Computed values

Within PBEsol, TaAs2 (tantalum diarsenide) (C2/m) (+0.8% biaxial strain in the (010) plane) is found to have a softest optical mode frequency at q = 0 (negative if unstable) of 120.9 cm^-1.
Within PBE+D3(BJ)-ATM, C1 F1 K1 O3 Sr1 (P-6m2) (+4.5% uniaxial strain along [0001]) is found to have a softest optical mode frequency at q = 0 (negative if unstable) of 75.57 cm^-1, a mean clamped-ion dielectric constant of 2.299, a directionally averaged long-wavelength refractive index of 1.516 and a birefringence Δn (ne − no) of -0.120. When unstrained C1 F1 K1 O3 Sr1 (P-6m2) is measured, the size of the birefringence is 0.1049 (at 1064 nm, refractive indices measured at five wavelengths).
Within optB88-vdW, ordered W0.5Mo0.5S2 (P-6m2) is found to have a softest optical mode frequency at q = 0 (negative if unstable) of 28.56 cm^-1.
Within MACE-MPA-0 (machine-learned potential), Nb1 O4 Ru1 (Cmmm) is found to have a softest optical mode frequency at q = 0 (negative if unstable) of -98.76 cm^-1.
BC8 germanium was studied in GFN1-xTB (tight binding), where its softest optical mode frequency at q = 0 (negative if unstable) equals 75.33 cm^-1.
Within PET-OMat-S (machine-learned potential), H3 K1 Sr1 (Pm-3m) is found to have a softest optical mode frequency at q = 0 (negative if unstable) of -573.8 cm^-1.
Within PBEsol, α-LiH2N (I-4) is found to have a softest optical mode frequency at q = 0 (negative if unstable) of 115.9 cm^-1, a mean clamped-ion dielectric constant of 2.823, a directionally averaged long-wavelength refractive index of 1.680 and a birefringence Δn (ne − no) of 0.019.
Within Stillinger-Weber (force field), Hg1 S2 Te1 Zn2 (P3m1) is found to have a softest optical mode frequency at q = 0 (negative if unstable) of 50.36 cm^-1.
Within LDA, ordered Cd0.5Zn0.5O (P-4m2) is found to have a softest optical mode frequency at q = 0 (negative if unstable) of 94.50 cm^-1.
Within MACE-MPA-0+D3(BJ) (machine-learned potential), N8 Si3 Zr3 (Pm) is found to have a softest optical mode frequency at q = 0 (negative if unstable) of 55.19 cm^-1.
Hf1 Pt1 Se4 (P2/m) was studied in PBE+D3(BJ), where its softest optical mode frequency at q = 0 (negative if unstable) equals -86.29 cm^-1.
Hf1 N6 Ti5 (P-1) was studied in PBE (remark: doubtful: it relaxed to a cell whose proportions differ from the given one's by over 8%), where its softest optical mode frequency at q = 0 (negative if unstable) equals 139.1 cm^-1.
Within rev-vdW-DF2, WMoTe4 (P-6m2) (+3% biaxial strain in the (0001) plane) is found to have a softest optical mode frequency at q = 0 (negative if unstable) of 23.45 cm^-1.
Within SevenNet-0 (machine-learned potential), Fe1 Ni3 Si2 (P-3m1) is found to have a softest optical mode frequency at q = 0 (negative if unstable) of 113.4 cm^-1.
W2Ta (P-3m1) (on the lattice of W2Mo) was studied in PET-OMat-S (machine-learned potential), where its softest optical mode frequency at q = 0 (negative if unstable) equals 150.8 cm^-1.
Within PBEsol, L12 PdCu3 (+2% biaxial strain in the (111) plane) is found to have a softest optical mode frequency at q = 0 (negative if unstable) of 135.0 cm^-1.
Within LDA, hexagonal boron nitride is found to have a softest optical mode frequency at q = 0 (negative if unstable) of 61.30 cm^-1.
Within PBE, a 2D slab of C (carbon) (-1.5% uniaxial strain along a shortest lattice vector) is found to have a softest optical mode frequency at q = 0 (negative if unstable) of 869.1 cm^-1.
Within PET-OMat-S (machine-learned potential), Cd3 S4 Sn1 (Cmmm) is found to have a softest optical mode frequency at q = 0 (negative if unstable) of 31.07 cm^-1.
Within PBEsol, Al2 Ir1 Rh1 (P4/mmm) is found to have a softest optical mode frequency at q = 0 (negative if unstable) of 137.6 cm^-1.
wurtzite BAs (P63mc) (-1% biaxial strain in the (0001) plane) was studied in PBE, where its softest optical mode frequency at q = 0 (negative if unstable) equals 133.2 cm^-1, its mean clamped-ion dielectric constant equals 9.635, its directionally averaged long-wavelength refractive index equals 3.104 and its birefringence Δn (ne − no) equals 0.133. As measured, unstrained BAs (F-43m) has a refractive index of 3.04 (at 908 nm, Fabry-Perot interference).
Within PBE, alpha-cristobalite germanium oxide is found to have a softest optical mode frequency at q = 0 (negative if unstable) of 66.79 cm^-1, a mean clamped-ion dielectric constant of 2.899, a directionally averaged long-wavelength refractive index of 1.703 and a birefringence Δn (ne − no) of -0.009. When GeO2 (P42/mnm) is measured, the electronic permittivity is 4.4 (along c). When GeO2 (hexagonal, P3121) is measured, the size of the birefringence is 0.04. When GeO2 (quartz, P3121) is measured, the refractive index is 1.735.
A sheet of SnTe was studied in PET-OMat-S (machine-learned potential), where its softest optical mode frequency at q = 0 (negative if unstable) equals 12.37 cm^-1.
Within PET-OMAD-S (machine-learned potential), InYAl2N4 (Cm) is found to have a softest optical mode frequency at q = 0 (negative if unstable) of 103.2 cm^-1.